DFT results

compound; space group; functional; volume [Å³/atom]; experiment
Ta8Mo4AsSe23; Cm; r²SCAN+rVV10; 21.5; -
La12ThAl3N6; P4/mmm; r²SCAN; 24.6; -
LiMg4AlV4O10; C2/m; r²SCAN+U; 9.4; -
Na2Ge2O5; P21/c; HSEsol; 14.0; -
Cs3B11CH2; I4mm; r²SCAN+rVV10; 13.2; -
Cu2Ti6O13; C2/m; r²SCAN; 12.7; -
CsTa26S4; P4/mmm; r²SCAN; 19.4; -
AgBiO2; R-3m; r²SCAN; 18.4; -
Na3Mg2NbO6; P6322; r²SCAN; 10.9; -
CaLa8Ru27Si17C; Cm; r²SCAN; 16.4; -
Rb3ScAs2; Ibam; r²SCAN; 37.2; -
BaSc4Ru2Ge; Cmcm; r²SCAN+rVV10; 22.1; -
RbW30Mo12Bi4; P4/mmm; r²SCAN; 17.9; -
TaO2; I41/a; r²SCAN; 11.7; volume 11.31 Å³/atom (diffraction)
Cs3Ga9Al4As10; Pm-3; r²SCAN+rVV10; 24.3; -
Mo4GaB4; Immm; r²SCAN; 10.7; -
ZnBe3Te4; Pmn21; r²SCAN; 24.0; -
Sr3SiO; P63/m; HSE; 26.0; Sr3SiO (Pnma): volume 25.54 Å³/atom (diffraction)
Mg3Si2B14; Pm; r²SCAN+rVV10; 10.3; -
Lu3Zr3Ni2; Amm2; r²SCAN; 21.8; -
LuFeC2; Amm2; GGA-PBEsol; 11.1; -
CsKZnPH; Cmc21; r²SCAN+rVV10; 25.8; -
Mn2RuSn; I-4m2; r²SCAN; 15.4; -
Re5Al8; I4/mmm; r²SCAN; 14.3; -
Sc2Cr2C3; C2/m; r²SCAN; 11.7; -
PtSi2; Fm-3m; r²SCAN; 16.0; -
Y5Os3; P4/ncc; r²SCAN; 23.4; -
InVF3; Pm-3m; r²SCAN+rVV10; 14.4; -
LaScS3; Pnma; r²SCAN; 22.9; -
Al2HfO5; Cmcm; r²SCAN; 11.0; -
Sn11SiO24; Cmmm; HSE; 11.6; -
Ge34Sb5; P-1; r²SCAN+rVV10; 24.1; -